DFT results

| compound | space group | system | method | remark | result | expt. |
|---|---|---|---|---|---|---|
| BaPtTe | I41md | - | DFT-PBEsol | - | E_form -1.1 eV atom⁻¹ | - |
| TiS | P63/mmc | -2.4% uniaxial strain along [1-100] | DFT-r2SCAN | - | average lateral strain 0.705 % | - |
| CsKCd2SPo2 | Cm | - | DFT (LDA) | - | Voigt–Reuss–Hill shear modulus 7.84 GPa; Hill-averaged Young's modulus 20.76 GPa; highest zone-center phonon frequency of the computed cell 314.1 1/cm; enthalpy of mixing ΔH_mix from the C2/m end members Cs2Cd2SPo2 and K2Cd2SPo2 -1.012 meV/atom; ν_VRH 0.324; longitudinal acoustic velocity (polycrystalline average) 2.276 km/s | - |
| PtAs | P-3m1 | - | DFT-PBEsol | without LO-TO splitting | highest Γ-point phonon frequency 250 1/cm | - |
| NaCu3O2 | P2 | - | DFT-r2SCAN | - | calculated energy band gap 1.2 eV | - |
| Sr2Au2BiSb | P-4m2 | - | DFT-HSE06 | - | calculated energy band gap 0.0 eV | - |
| Cu3O | P-31m | at 12 GPa | r²SCAN+D4 | - | mean atomic volume 10 Å3/atom | - |
| YFClI | R3m | - | HSE06+D3(BJ) | - | calculated minimum direct band gap 3.790 eV; Voigt–Reuss–Hill shear modulus 18.26 GPa; Hill-averaged Young's modulus 46.89 GPa; elastic tensor component C11 108.1 GPa; elastic tensor component C12 48.40 GPa; elastic tensor component C13 10.66 GPa | - |
| MgCdSe2 | P-4m2 | -3.6% biaxial strain in the (001) plane | MACE-MPA-0 (machine-learned potential) | - | ΔE vs. the undeformed cell 10.48 meV/atom; average in-plane stress (tensile positive) -1.673 GPa | - |
| SrTaO3 | P4/mbm | - | DFT-PBEsol | - | density of states N(E) averaged over approximately E_F ± 0.4 eV 0.233 states/eV per atom; Voigt–Reuss–Hill shear modulus 85.73 GPa; Hill-averaged Young's modulus 222.7 GPa; elastic tensor component C11 263.7 GPa; elastic tensor component C12 144.0 GPa; elastic tensor component C13 110.8 GPa | - |
| Mg2LuAs2 | P-3m1 | - | DFT-r2SCAN | - | E_form -0.9 eV atom⁻¹ | - |
| YTi2Ru3 | P4/mmm | - | DFT-HSE06 | without LO-TO splitting | highest Γ-point phonon frequency 370 1/cm | - |
| VWS2Te2 | P-6m2 | - | rVV10 | - | calculated energy band gap 0.0 eV | - |
| CaCdBr2 | R-3m | - | DFT-HSE06 | - | elastic tensor component C44 -0.06 GPa | - |
| Na2CuGaF6 | C2/m | - | r²SCAN+D4 | - | mean atomic volume 14 Å3/atom | - |
| Mg3BN3 | P4/mmm | -1.6% biaxial strain in the (001) plane | optB88-vdW | - | ΔE vs. the undeformed cell 5.184 meV/atom; average in-plane stress (tensile positive) -4.832 GPa | - |
| NaAsSe2 | R3m | - | PBE0 | - | calculated energy band gap 1.7 eV | NaAsSe2 (Pc): band gap 1.75 eV (powder, optical absorption edge) |
| Y2In2GaN5 | R-3m | -2.25% biaxial strain in the (10-10) plane, other dimensions held | DFT-PBEsol | without LO-TO splitting | highest Γ-point phonon frequency 610 1/cm | - |
| Cr5NiPt2N2 | I4/mmm | - | PET-OMat-S (machine-learned potential) | - | Debye temperature from elastic constants 457.9 K | - |
| MgAgAs-type LuNiSb | - | - | DFT-PBEsol | - | lowest zone-centre optic mode frequency (negative when imaginary) 161.4 1/cm; isotropic average of the lattice thermal conductivity tensor at 300 K 12.10 W/m·K; mean κ_lat of the monoisotopic crystal at T = 300 K 12.30 W/m·K | thermal conductivity 5.9 W/(m K) (polycrystal, 300 K, less the electrons' part, laser flash) |
| C54 RuAl2 | - | -2% biaxial strain in the (001) plane | DFT-HSE06 | - | calculated minimum direct band gap 1.795 eV; ΔE vs. the undeformed cell 14.20 meV/atom; average in-plane stress (tensile positive) -8.741 GPa | - |
| MgPt5 | Cmmm | - | MACE-MPA-0 (machine-learned potential) | - | incompressibility 200 GPa | - |
| AcLuS3 | Cmcm | on the lattice of AcLuSe3 | OFR2 | - | calculated minimum direct band gap 1.703 eV | - |
| Al6AsSb5 | P3m1 | - | DFT-PBEsol | - | elastic tensor component C13 30.40 GPa; elastic tensor component C33 108.5 GPa; elastic tensor component C44 26.67 GPa; ν_VRH 0.272; empirical-model Hv 4.545 GPa; longitudinal acoustic velocity (polycrystalline average) 4.801 km/s | - |